Simulation summary

Formula; Symmetry; System; Method; Remark; Result; lab value
SnTaSe4; P-3m1, trigonal; on the lattice of VSnSe4; PBE+D3(BJ); -; mean density of states in a window of roughly ±0.2 eV centred on EF 0.328 states/eV per atom; -
PbSi5C5Sn; P3m1, trigonal; on the lattice of GeSi5C5Sn; DFT (PBEsol); -; "mean nearest-neighbour (NN) spacing 1.927 angstrom; average nearest-neighbor distance at the 4-coordinate Pb site 2.679 angstrom"; -
In4Se3S; P3m1, trigonal; P3m1 order with 0% unlike pairs; PET-OMat-S+D3(BJ) (machine-learned potential); -; "Voigt–Reuss–Hill shear modulus 14.65 GPa; Hill Young's modulus EH 37.40 GPa; elastic stiffness constant C11 65.31 GPa; elastic stiffness constant C12 23.23 GPa; elastic stiffness constant C13 13.33 GPa; elastic stiffness constant C33 35.26 GPa"; -
BiSbTe3; -; freestanding sheet; HSE03; doubtful; computed minimum direct energy gap 1.350 eV; -
GaBN2; Pmm2, orthorhombic; -; r2SCAN+D3(BJ); -; "volumetric mass density 3.810 g cm⁻³; mean nearest-neighbour (NN) spacing 1.555 angstrom; unit-cell edge length a 2.776 angstrom; unit-cell parameter b 6.761 angstrom; c-axis length 10.08 angstrom; average nearest-neighbor distance at the 3-coordinate Ga site 1.794 angstrom"; -
GaN; P63/mmc; -; revPBE; -; computed Eg 1.11 eV; GaN (2H, P63mc): band gap 3.5 eV (2 K, gap at Gamma)
Sn3HfO8; P-4m2, tetragonal; at 8 GPa; DFT (PBE); -; relative volume variation -4.811 %; -
AlV2C MAX phase; -; -; DFT-LDA; -; mean density of states in a window of roughly ±0.2 eV centred on EF 0.540 states/eV per atom; -
pyrochlore In2Ge2O7; -; +3.6% biaxial strain in the (001) plane; CHGNet 0.3.0 (machine-learned potential); -; "strain energy per atom 26.20 meV/atom; mean in-plane stress (negative in compression) 10.21 GPa"; -
NbTaO5; Pm, monoclinic; -2% biaxial strain in the (001) plane; DFT (PBEsol); -; "unit-cell edge length a 3.764 angstrom; unit-cell parameter b 3.777 angstrom; c-axis length 6.865 angstrom; volumetric mass density 6.270 g cm⁻³; mean nearest-neighbour (NN) spacing 1.896 angstrom; shortest O–neighbor distance in the first coordination shell 1.867 angstrom"; -
As2STe2; -; sheet; DFT (PBE); -; "mean nearest-neighbour (NN) spacing 2.749 angstrom; thickness between the outermost atoms 6.716 angstrom; unit-cell edge length a 3.936 angstrom; As-site bond distance averaged over the first neighbor shell 2.788 angstrom"; -
BiVNiO6; Cc, monoclinic; -; DFT (PBE); -; largest atomic spin magnetic moment 0.937 μB; -
LiCa2Ge; F-43m, cubic; -; RPBE; -; computed Eg 0.00 eV; -
Ga2MgS4; Cccm, orthorhombic; -; DFT (PBEsol); -; "volumetric mass density 3.491 g cm⁻³; mean nearest-neighbour (NN) spacing 2.366 angstrom; unit-cell edge length a 6.000 angstrom; unit-cell parameter b 9.670 angstrom; c-axis length 9.577 angstrom; average nearest-neighbor distance at the 8-coordinate Mg site 2.863 angstrom"; -
NiClI; R3m, rhombohedral; at 2 GPa; PBE+D3(BJ); -; minimum optical phonon frequency ω_min at the Γ point (imaginary modes negative) 116.0 cm^-1; -
Zn4S3Te; P3m1, trigonal; -; PBEsol+D3; -; "elastic stiffness constant C13 52.31 GPa; elastic stiffness constant C33 143.7 GPa; elastic stiffness constant C44 19.76 GPa; Poisson's ratio (Hill) 0.349; longitudinal acoustic velocity (polycrystalline average) 4.794 km s⁻¹; transverse acoustic velocity vT in polycrystalline form 2.309 km s⁻¹"; -
AlGaNP; P3m1, trigonal; -; DFT (PBEsol); -; mean atomic volume 15.0 Å^3/atom; -
InPtLi2; F-43m, cubic; -; DFT (PBE); -; mean atomic volume 16.3 Å^3/atom; -
TiCr2MnO6; R3, rhombohedral; -; DFT (PBE); doubtful: it includes the strain energy of another functional's geometry; formation energy per atom -2.25 eV per atom; -
alpha-Co; P63/mmc, hexagonal; -1.6% biaxial strain in the (0001) plane; PW91; -; mean atomic volume 10.5 Å^3/atom; unstrained Co (P63/mmc): volume 11.07 Å³/atom (diffraction)
NbW3S8; P-6m2, hexagonal; -; PBE+D3(BJ); -; mean atomic volume 17.7 Å^3/atom; -
La2LuAlO6; C2/m; +1.6% uniaxial strain along [001]; TPSS; -; harmonic average of the effective mass of holes over crystal directions 1.298 m_e; -
Ni2CoHfSi4; Pm, monoclinic; -; r2SCAN meta-GGA; -; mean density of states in a window of roughly ±0.2 eV centred on EF 0.427 states/eV per atom; -
NbW2MoSi8; P2/m; +2.25% biaxial strain in the (010) plane, other dimensions held; PET-MAD-S 1.6 (machine-learned potential); -; "strain energy per atom 18.88 meV/atom; mean in-plane stress (negative in compression) 9.528 GPa"; -
GeCN2O; P21, monoclinic; +2.25% shear strain between [100] and [010]; HSE06@PBE; -; computed minimum direct energy gap 5.742 eV; -
MgNaHBr2; Pmmm, orthorhombic; at 0.5 GPa; GW (G0W0@PBE); -; computed Eg 5.71 eV; -
NiPS3; C2/m, monoclinic; +1.5% biaxial strain in the (001) plane; r2SCAN+rVV10; -; largest atomic spin magnetic moment 1.425 μB; unstrained NiPS3 (monoclinic layered honeycomb, C2/m): ordered moment 1.05 μB (for Ni, quoted from earlier experiment)
Zn2SeTe; P3m1, trigonal; -; Stillinger-Weber (force field); -; "Voigt–Reuss–Hill shear modulus 30.88 GPa; Hill Young's modulus EH 81.48 GPa; elastic stiffness constant C11 131.8 GPa; elastic stiffness constant C12 62.68 GPa; elastic stiffness constant C13 46.56 GPa; elastic stiffness constant C33 107.6 GPa"; -
Ga2InN3; Cm, monoclinic; +1.5% biaxial strain in the (001) plane; DFT (PBEsol); -; "unit-cell edge length a 17.45 angstrom; unit-cell parameter b 3.339 angstrom; c-axis length 5.331 angstrom; volumetric mass density 6.334 g cm⁻³; mean nearest-neighbour (NN) spacing 1.982 angstrom; shortest N–neighbor distance in the first coordination shell 1.914 angstrom"; -
Cd2Mg2SSeTe2; Pmm2, orthorhombic; -1% biaxial strain in the (001) plane; r2SCAN meta-GGA; -; "strain energy per atom 0.904 meV/atom; mean in-plane stress (negative in compression) -0.448 GPa"; -
Al3Cu2; P-3m1, trigonal; +0.8% biaxial strain in the (0001) plane; DFT-LDA; -; "mean density of states in a window of roughly ±0.2 eV centred on EF 0.258 states/eV per atom; strain energy per atom 1.644 meV/atom; mean in-plane stress (negative in compression) 2.111 GPa"; -
Ni2Pt5CoFe2; P4mm, tetragonal; -; DFT (PBE); -; mean atomic volume 13.7 Å^3/atom; -